{"formula": "intermetallic ScNi₄Au", "sg": "F4̄3m, #216", "case": "uniaxial [111] strain of +2.4%", "xc": "PET-MAD-S 1.6 (machine-learned potential)", "remark": "without LO-TO splitting", "highest zone-center phonon [cm-1]": 362}
{"formula": "FeTaTe₃ (iron tantalum telluride)", "sg": "P2₁/m, #11", "xc": "r²SCAN", "magnetic moment [μB/atom]": 0.46}
{"formula": "Ca₆Se₃O₂", "sg": "C2/m, #12", "case": "+1% equibiaxial strain in (001), other strain components zero", "xc": "GW (G0W0 from HSE06)", "theoretical smallest direct gap [eV]": 1.841}
{"formula": "ZnHg₂Te₃ (zinc mercury telluride)", "sg": "I4̄m2, #119", "xc": "r²SCAN+D3(BJ)", "formation energy [eV/atom]": -0.28}
{"formula": "Lu₂SbTe", "sg": "C2/m, #12", "xc": "r²SCAN", "volume [Å³/atom]": 27.8}
{"formula": "MgSc2SnO6", "sg": "R3", "xc": "r²SCAN", "static dielectric constant": 14.0}
{"formula": "Ti₃Se (titanium selenide)", "sg": "Cmcm, #63", "xc": "HSE", "volume [Å³/atom]": 16.0}
{"formula": "MgZn₅Se₆ (magnesium zinc selenide)", "sg": "P3m1, #156", "xc": "r²SCAN", "remark": "without LO-TO splitting", "highest zone-center phonon [cm-1]": 328}
{"formula": "SrCa₂SnO (strontium calcium tin oxide)", "sg": "P4/mmm, #123", "xc": "HSE", "volume [Å³/atom]": 24.2}
{"formula": "Mg3Zn4O7", "sg": "R3m", "case": "+1% biaxial strain in the (0001) plane", "xc": "r²SCAN", "energy relative to the unstrained cell [meV/atom]": 1.927, "mean in-plane stress, positive in tension [GPa]": 2.593}
{"formula": "FeAsS₄", "sg": "C2/m, #12", "xc": "rVV10", "remark": "not the ground state; without LO-TO splitting", "highest zone-center phonon [cm-1]": 334}
{"formula": "Ga₂BAlN₃As", "sg": "Pm, #6", "xc": "DD-r²SCANH+SOC", "theoretical smallest direct gap [eV]": 1.346}
{"formula": "KYS₂ (potassium yttrium sulfide)", "sg": "R3m, #160", "xc": "r²SCAN", "density [g/cm³]": 3.055, "mean distance to the nearest neighbour [Å]": 2.867, "lattice constant a [Å]": 4.018, "lattice constant c [Å]": 22.41, "mean distance from the S site to its 3 nearest neighbours [Å]": 2.764}
{"formula": "intermetallic Ti₂Nb₂Ru", "sg": "R3̄m, #166", "xc": "r²SCAN", "density of states within about 0.4 eV of the Fermi level [states/eV per atom]": 1.027, "highest zone-centre vibration of the computed cell [cm⁻¹]": 272.7}
{"formula": "anti-CdCl2-type Y₂C", "xc": "AM05", "volume [Å³/atom]": 22.3, "expt.": "volume = 22.71 Å³/atom (diffraction)"}
{"formula": "NiAs2", "sg": "C2/c", "xc": "TASK", "hole mass (harmonic mean over directions) [m_e]": 0.806}
{"formula": "NaICl₂", "sg": "R3̄m, #166", "xc": "r²SCAN", "theoretical band gap [eV]": 2.50}
{"formula": "intermetallic V₄Pd", "sg": "Fmmm, #69", "xc": "GGA-PBEsol", "bulk modulus [GPa]": 205}
{"formula": "Pb4GeSn3", "sg": "Cm", "xc": "LDA", "remark": "doubtful: it includes the strain energy of another functional's geometry", "formation energy [eV/atom]": 0.20}
{"formula": "ScTiS", "sg": "P4/nmm", "xc": "SevenNet-0 (machine-learned potential)", "shear modulus (Hill average) [GPa]": 28.78, "Young's modulus (Hill average) [GPa]": 77.15, "elastic constant C11 [GPa]": 119.4, "elastic constant C12 [GPa]": 87.49, "elastic constant C13 [GPa]": 41.50, "elastic constant C33 [GPa]": 146.6}
{"formula": "VGaO₃ (vanadium gallium oxide)", "sg": "R3̄, #148", "case": "lattice parameters set to VAlO₃ values", "xc": "r²SCAN", "lowest optical phonon at the zone centre (negative if imaginary) [cm⁻¹]": 191.8}
{"formula": "Ta4CuGa", "sg": "I422", "xc": "LDA", "density of states within about 0.2 eV of the Fermi level [states/eV per atom]": 0.690}
{"formula": "Sc8Si5C", "sg": "I-4", "xc": "GGA-PBEsol", "remark": "without LO-TO splitting", "highest zone-center phonon [cm-1]": 413}
{"formula": "MgCd₄Se₅ (magnesium cadmium selenide)", "sg": "I4̄, #82", "case": "lattice parameters set to MgCd₄S₅ values", "xc": "B3LYP", "theoretical band gap [eV]": 2.56}
{"formula": "Nb₃CrC₄ (niobium chromium carbide)", "sg": "Pm3̄m, #221", "case": "+2% equibiaxial strain in (001), other strain components zero", "xc": "AM05", "theoretical band gap [eV]": 0.00}
{"formula": "Sr₂AuP (strontium gold phosphide)", "sg": "R3̄m, #166", "xc": "r²SCAN", "theoretical band gap [eV]": 0.59}
{"formula": "intermetallic Ni₃Zn", "sg": "Pm3̄m, #221", "xc": "GGA-PBEsol", "remark": "without LO-TO splitting", "highest zone-center phonon [cm-1]": 285}
{"formula": "NaBa2SbO", "sg": "P4/mmm", "xc": "GGA-PBEsol", "lowest optical phonon at the zone centre (negative if imaginary) [cm⁻¹]": 52.23}
{"formula": "ZrNi5", "sg": "Cmmm", "xc": "r²SCAN", "formation energy [eV/atom]": -0.21, "expt.": "ZrNi5 (F-43m): formation enthalpy = -210 kJ/mol"}
{"formula": "BaCaF₂ (barium calcium fluoride)", "sg": "R3̄m, #166", "xc": "LDA", "lowest optical phonon at the zone centre (negative if imaginary) [cm⁻¹]": 109.5}
{"formula": "intermetallic TiGa₂Al", "sg": "I4/mmm, #139", "xc": "PET-OMat-S (machine-learned potential)", "shear modulus (Hill average) [GPa]": 68.62, "Young's modulus (Hill average) [GPa]": 165.6, "elastic constant C11 [GPa]": 175.1, "elastic constant C12 [GPa]": 61.60, "elastic constant C13 [GPa]": 44.63, "elastic constant C33 [GPa]": 193.3}
{"formula": "Ba₅AsP₇", "sg": "Cm, #8", "case": "lattice parameters set to Ca₅AsP₇ values", "xc": "HSE", "theoretical band gap [eV]": 0.89}